CoNbAl6 [No. 12] was studied in PBEsol, where its density of states within about 0.2 eV of the Fermi level equals 0.433 states/eV per atom.
Within rev-vdW-DF2, MnMoAs2Cl2 [No. 8] (ε_biax = +2.4% in the (001) plane) is found to have a density of states within about 0.2 eV of the Fermi level of 0.531 states/eV per atom, a spin polarisation near the Fermi level of -11.46 %, a largest spin moment on one atom of 2.108 μB, an energy relative to the unstrained cell of 6.580 meV/atom and a mean in-plane stress, positive in tension of 2.156 GPa.
Within PBE, Y2ScAlO6 [No. 87] is found to have a theoretical band gap of 3.41 eV.
Al3PAs2 [No. 156] was studied in PBE, where its elastic constant C13 equals 35.88 GPa, its elastic constant C33 equals 144.8 GPa, its elastic constant C44 equals 37.20 GPa, its Poisson's ratio (Hill average) equals 0.256, its Vickers hardness (empirical estimate) equals 6.360 GPa and its longitudinal speed of sound in a polycrystal equals 6.327 km/s.
trigonal Te [P3121] was studied in PBE, where its lowest optical phonon at the zone centre (negative if imaginary) equals 82.15 cm⁻¹.
Within PBEsol, CeMo2CSi2 [P4/mmm] (+1.5% biaxial strain in the (110) plane) is found to have a theoretical band gap of 0.00 eV. Experiment gives unstrained CeMo2CSi2 (P4/mmm) a band gap of 0 eV (a metal, no gap).
Ga3P2As [No. 44] (-2.4% [001] uniaxial strain) was studied in r²SCAN, where its hole mass (harmonic mean over directions) equals 0.192 m_e, its energy relative to the unstrained cell equals 3.697 meV/atom and its uniaxial stress, positive in tension equals -2.248 GPa.
Within PBE+D3(BJ), Hg3S2Se [No. 5] is found to have a volume of 24.5 Å³ per atom.
FeCoB2 [No. 11] (+4.5% [001] uniaxial strain) was studied in revPBE, where its density of states within about 0.2 eV of the Fermi level equals 0.632 states/eV per atom, its spin polarisation near the Fermi level equals -65.72 % and its largest spin moment on one atom equals 1.168 μB.
A sheet of BiTeCl (-1.6% uniaxial strain along a shortest lattice vector) was studied in PBEsol (remark: doubtful), where its electron affinity equals 4.01 eV.
Within PBEsol, CuAlCl4 [No. 112] (-0.5% [001] uniaxial strain) is found to have an energy relative to the unstrained cell of 0.019 meV/atom and a uniaxial stress, positive in tension of -0.070 GPa.
WMoN2 [No. 44] (+1% [010] uniaxial strain) was studied in PBEsol, where its lattice constant a equals 2.824 Å, its lattice constant b equals 11.50 Å, its lattice constant c equals 4.893 Å, its density equals 12.87 g/cm³, its mean distance to the nearest neighbour equals 2.169 Å and its shortest distance from N to its first shell of neighbours equals 2.164 Å.
Within PBEsol, YCuSe2 [No. 14] (ε_biax = +1.5% in the (100) plane) is found to have a lattice constant a of 6.366 Å, a lattice constant b of 7.334 Å, a lattice constant c of 7.082 Å, a density of 6.266 g/cm³, a mean distance to the nearest neighbour of 2.522 Å and a shortest distance from Se to its first shell of neighbours of 2.406 Å. Experimentally, unstrained YCuSe2 (trigonal, P-3) has a density of 5.57 g/cm³ (X-ray).
Within AM05, LiGaGe [No. 186] (ε_biax = +1% in the (0001) plane) (remark: doubtful) is found to have a density of states within about 0.2 eV of the Fermi level of 0.088 states/eV per atom.
Within PBE, Au4PbSnP4 [No. 38] is found to have a formation energy of -0.16 eV per atom.
ScNbVMo [Pm] was studied in PET-OMAD-S (machine-learned potential), where its volume equals 16.4 Å³ per atom.
Within PBEsol, an ultrathin sheet of HfZrSe2Te2 is found to have a work function of 5.02 eV.
Within PBEsol, Sr2ZnTeO6 [No. 12] is found to have a lattice constant a of 9.679 Å, a lattice constant b of 5.592 Å, a lattice constant c of 5.665 Å, a density of 6.181 g/cm³, a mean distance to the nearest neighbour of 2.058 Å and a β of the conventional cell of 125.6 °. In the lab, it shows b = 5.62 Å (room-temperature powder XRD, on the paper's own axes).
WMoCuAl5 [P4/mmm] was studied in EAM (force field), where its volume equals 16.2 Å³ per atom.
Within PBE, NiAu [P-6m2] is found to have a net magnetic moment of 0.19 μB per atom.
Li2MgTl [No. 225] was studied in PET-OMat-S (machine-learned potential) (remark: without LO-TO splitting), where its highest zone-center phonon frequency equals 308 cm⁻¹.
wurtzite MgSe [No. 186] was studied in r²SCAN, where its mean electron effective mass equals 0.22 electron masses.
Within LDA, BaSrZr2O6 [No. 225] (remark: doubtful) is found to have a hole mass (harmonic mean over directions) of 1.206 m_e.
Within rev-vdW-DF2, AuBiS2 [P3m1] is found to have a formation energy of -0.03 eV per atom.